With DFT-r2SCAN, we obtain for hcp cobalt [P63/mmc, No. 194] a density of states within about 0.2 eV of the Fermi energy of 0.816 states/eV per atom, a mean Fermi velocity ⟨vF⟩ of 3.856 10⁵ m/s, a degree of spin polarisation around EF of -70.10 % and a largest local magnetic moment (spin contribution) of 1.820 μ_B. When Co (P63/mmc) is measured, the ordered moment is 1.71 μB (powder, for Co).

With DFT-r2SCAN, we obtain for trigonal Ru2Hf4BN [P-3m1, No. 164] a density of states within about 0.2 eV of the Fermi energy of 0.693 states/eV per atom.

Calculations on rhombohedral ZrMgH6 [R-3m, No. 166] with DFT-PBE (remark: doubtful) yield a density of states within about 0.2 eV of the Fermi energy of 0.039 states/eV per atom.

Calculations on rhombohedral SnCu2Ag [R-3m, No. 166] (P = 4.5 GPa) with LAK yield a density of states within about 0.2 eV of the Fermi energy of 0.206 states/eV per atom.

With DFT-PBE, we obtain for monoclinic Nb2TaSrC6 [Cm, No. 8] (biaxial ε∥ = -3.6%, (010) plane) a density of states within about 0.2 eV of the Fermi energy of 0.419 states/eV per atom, an energy relative to the unstrained structure of 24.05 meV/atom and a mean in-plane stress σ∥ (positive = tensile) of -8.534 GPa.

Calculations on hexagonal WSbBr [P-6m2, No. 187] with optB88-vdW yield a density of states within about 0.2 eV of the Fermi energy of 0.785 states/eV per atom.

Calculations on trigonal Ge5C3 [P3m1, No. 156] with DFT-r2SCAN yield a density of states within about 0.2 eV of the Fermi energy of 0.247 states/eV per atom.

With WC, we obtain for KCuCl3 [Pm-3m] a density of states within about 0.2 eV of the Fermi energy of 0.318 states/eV per atom.

Calculations on cubic AlNi2Ga [Fm-3m, No. 225] with DFT-PBE yield a density of states within about 0.2 eV of the Fermi energy of 0.438 states/eV per atom and a mean Fermi velocity ⟨vF⟩ of 7.068 10⁵ m/s.

With DFT-PBEsol, we obtain for tetragonal Au2Mn [I4/mmm, No. 139] (biaxial ε∥ = +2.4%, (001) plane) a density of states within about 0.2 eV of the Fermi energy of 0.339 states/eV per atom, a mean Fermi velocity ⟨vF⟩ of 7.638 10⁵ m/s, a degree of spin polarisation around EF of -6.59 %, a largest local magnetic moment (spin contribution) of 3.717 μ_B, an energy relative to the unstrained structure of 8.047 meV/atom and a mean in-plane stress σ∥ (positive = tensile) of 3.586 GPa. When unstrained Au2Mn (I4/mmm) is measured, the ordered moment is 3.6 μB (powder, for Mn, 0 K, neutron diffraction).

Calculations on La2TaNbN4 [P-6m2] (on the lattice of Sc2TaNbN4) with TPSS yield a density of states within about 0.2 eV of the Fermi energy of 0.082 states/eV per atom.

Calculations on rhombohedral Ni4PtFe3 [R-3m, No. 166] (biaxial ε∥ = +1.5%, (0001) plane) with DFT-PBEsol yield a density of states within about 0.2 eV of the Fermi energy of 1.008 states/eV per atom, a degree of spin polarisation around EF of -68.68 %, a largest local magnetic moment (spin contribution) of 2.675 μ_B, an energy relative to the unstrained structure of 6.365 meV/atom and a mean in-plane stress σ∥ (positive = tensile) of 6.259 GPa.

With r²SCAN+rVV10, we obtain for monoclinic CrMoSe6 [Pm, No. 6] (remark: doubtful) a density of states within about 0.2 eV of the Fermi energy of 0.242 states/eV per atom.

Calculations on GeGa2Te4 [I-4m2] (on the lattice of GeSb2Te4) with DFT-PBEsol yield a density of states within about 0.2 eV of the Fermi energy of 0.642 states/eV per atom.

With DFT-r2SCAN, we obtain for AgCuAl3 [Cm] (+2.4% uniaxial strain along [100], other dimensions held) a density of states within about 0.2 eV of the Fermi energy of 0.313 states/eV per atom, an energy relative to the unstrained structure of 4.372 meV/atom and a uniaxial stress σ (positive in tension) of 3.426 GPa.

Calculations on trigonal VYSe4 [P3m1, No. 156] (at the lattice parameters of BiVSe4) with DFT (LDA) yield a density of states within about 0.2 eV of the Fermi energy of 1.079 states/eV per atom.